Calculations on tetragonal ordered Mg2.5Cd0.5Zn2Sn (I4/mmm, #139) with PBEsol yield a formation energy from the elements of -0.06 eV/atom.

Calculations on CuYSe2 (P3m1) with optB88-vdW yield a theoretical min. direct gap of 0.364 eV.

With PET-OMAD-S (machine-learned potential), we obtain for monoclinic Zr2CoNi (P2_1/m, #11) (under 8 GPa pressure) (remark: without LO-TO splitting) a highest-frequency Γ mode without LO–TO splitting of 248 cm^-1.

Calculations on NiCN2 (R-3m) (-4.5% biaxial strain in the (0001) plane) with r2SCAN+rVV10 yield a cell volume per atom of 9.0 Å^3/atom. When unstrained NiCN2 (P63/mmc) is measured, the volume is 9.98 Å³/atom (293 K, diffraction).

With HSE06, we obtain for monoclinic ordered Na0.5Li0.5AuF4 (C2/m, #12) (+2.4% biaxial strain parallel to (001)) a lowest ω_opt(Γ) (< 0 if imaginary) of -106.9 cm^-1.

Calculations on trigonal arsenic(III) oxide (P31c, #159) (under 5 GPa pressure) with PBEsol yield a static ε_r of 15.9. In the lab, As2O3 (senarmontite type, Fd-3m) at ambient pressure shows a static permittivity of 3.3.

Calculations on monoclinic Ba2SnPbO6 (C2/m, #12) (+2% [100] uniaxial strain, lateral dimensions fixed) with MACE-MPA-0 (machine-learned potential) yield a lowest ω_opt(Γ) (< 0 if imaginary) of 13.31 cm^-1.

With r2SCAN+rVV10, we obtain for orthorhombic Hf2PdSi2 (Immm, #71) a theoretical band gap of 0.00 eV.

Calculations on tetragonal ordered Hf0.5Ti0.5IrZnGa (P-4m2, #115) with HSE06 yield a formation energy from the elements of -0.62 eV/atom.

Calculations on trigonal ordered In0.5Ga0.5S0.75Se0.25 (P3m1, #156) (under 3 GPa pressure) with r2SCAN+D3(BJ) yield a length of lattice vector a of 3.693 Å, a c lattice constant of 15.49 Å, a crystal density of 4.939 g cm⁻³ and an average nearest-neighbor distance ⟨d_NN⟩ of 2.435 Å.

Calculations on GeSi5 (P3m1) (-1.5% biaxial strain in the (0001) plane) with r²SCAN yield a theoretical band gap of 0.60 eV.

With MACE-MPA-0 (machine-learned potential), we obtain for tetragonal ZrGaAl2 (I4/mmm, #139) an elastic stiffness c44 of 67.34 GPa, a Poisson's ratio (Voigt–Reuss–Hill average) of 0.184, a polycrystalline longitudinal sound velocity of 6.203 km s⁻¹, an aggregate shear-wave velocity V_S of 3.859 km s⁻¹ and a Debye temperature from elastic constants of 490.2 K.

Calculations on triclinic ordered Cs0.5K0.5HO (P1, #1) with PBEsol yield an ε_∞ (isotropic average) of 2.806 and a n_∞ (orientational average) of 1.675.

With PBEsol, we obtain for orthorhombic vanadium(V) oxide (Pmmn, #59) (-1.5% biaxial strain parallel to (100)) (remark: without LO-TO splitting) a highest-frequency Γ mode without LO–TO splitting of 1029 cm^-1. In the lab, unstrained V2O5 (layered V2O5 (PDF 41-1426), Pmmn) shows a highest zone-centre phonon of 996 cm⁻¹ (powder, operando Raman spectroscopy).

With PET-OMat-S (machine-learned potential), we obtain for monoclinic Ca2CoNi2 (C2/m, #12) (remark: not the ground state) a polycrystalline shear modulus in the Voigt-Reuss-Hill approximation of 31.82 GPa, a VRH-averaged elastic modulus E of 81.64 GPa, an ω_max(Γ) of the simulation cell of 254.0 cm^-1, a Poisson's ratio (Voigt–Reuss–Hill average) of 0.283, a polycrystalline longitudinal sound velocity of 4.747 km s⁻¹ and an aggregate shear-wave velocity V_S of 2.612 km s⁻¹.

With PBEsol, we obtain for tetragonal TbRu2B2 (I4/mmm, #139) (uniaxially strained by -0.5% along [110]) a net spin moment of 1.23 Bohr magnetons per atom.

Calculations on monoclinic ordered Al0.4In0.2Ga0.4As (Cm, #8) with PBEsol yield a lowest ω_opt(Γ) (< 0 if imaginary) of 51.91 cm^-1.

With MS-PBEl, we obtain for rhombohedral TiO3 (R-3m, #166) (remark: doubtful: it includes the strain energy of another functional's geometry) a formation energy from the elements of -1.56 eV/atom.

With TASK, we obtain for triclinic LiCuAl2SeTe3 (P1, #1) a theoretical band gap of 2.70 eV.

With PBEsol, we obtain for monoclinic InAl6Sb3As4 (C2/m, #12) a bulk modulus B of 74 GPa.

With r²SCAN, we obtain for monoclinic La3YIn2Se3S3 (Cm, #8) a formation energy from the elements of -1.76 eV/atom.

Calculations on tetragonal zircon BiVO4 (I41/amd) with MACE-MPA-0 (machine-learned potential) (remark: without LO-TO splitting) yield a highest-frequency Γ mode without LO–TO splitting of 866 cm^-1. Experimentally, BiVO4 (I41/amd) has a highest zone-centre phonon of 858 cm⁻¹ (Raman).

With AM05+U, we obtain for monoclinic Cu2CdSiS2Te2 (C2, #5) a direction-averaged hole mass m_h (harmonic mean) of 0.248 mₑ.

With r²SCAN, we obtain for orthorhombic tantala (Cmmm, #65) (applied [100]–[010] shear of +3.6%) a lowest ω_opt(Γ) (< 0 if imaginary) of -29.99 cm^-1.